Computed values

[GGA-PBE] Sc2InN3 (P-3m1), -2% strain applied along the [0001] axis: electron effective mass = 0.54 m_e
[GGA-PBE] Pd4Au3Ag (C2/m), (100) biaxial strain, ε = -1.5% (remark: doubtful): energy relative to the unstrained cell = 4.145 meV/atom
[r2SCAN+D3(BJ)-ATM] NbSe2Br2 (C2/m), (001) biaxial strain, ε = +1.2%: theoretical band gap = 0.84 eV
[PBE+U] GdCrTeO6 (P-31c): lattice constant a = 5.206 Å, lattice constant c = 9.995 Å
[r2SCANh] ZnCdCu2F8 (Cccm): magnetic moment = 0.17 μB/atom
[DFT-LDA] tetragonal caesium superoxide, (001) biaxial strain, ε = +2%: lowest optical phonon at the zone centre (negative if imaginary) = 131.2 cm⁻¹
[GGA-PBE] NiZnSn2 (P-3m1), (0001) biaxial strain, ε = -1%: density of states at the Fermi level = 0.416 states/eV per atom, mean Fermi velocity = 8.476 10⁵ m/s, energy relative to the unstrained cell = 2.041 meV/atom, mean in-plane stress, positive in tension = -1.585 GPa
[GGA-PBEsol] Ga5AlP3As3 (Cm), +2% strain applied along the [100] axis: lattice constant a = 17.43 Å, lattice constant b = 3.905 Å, lattice constant c = 7.820 Å, density = 4.448 g/cm³, mean distance to the nearest neighbour = 2.389 Å, shortest distance from Ga to its first shell of neighbours = 2.368 Å
[GGA-PBEsol] PtPdGeSi (Pmc21), +0.8% uniaxial strain along [001]: volume = 15.4 Å³/atom
[PET-OMAD-S (machine-learned potential)] β-CuBr (P63mc): volume = 21.8 Å³/atom [experiment: volume = 23.77 Å³/atom (diffraction)]
[GGA-PBE] FeCoNi2 (Pmm2), +0.5% strain applied along the [001] axis: lattice constant a = 2.504 Å, lattice constant b = 3.505 Å, lattice constant c = 5.102 Å, density = 8.610 g/cm³, mean distance to the nearest neighbour = 2.485 Å, shortest distance from Ni to its first shell of neighbours = 2.471 Å
[r²SCAN] WMoN2 (P6_3/mmc): density = 12.62 g/cm³, mean distance to the nearest neighbour = 2.161 Å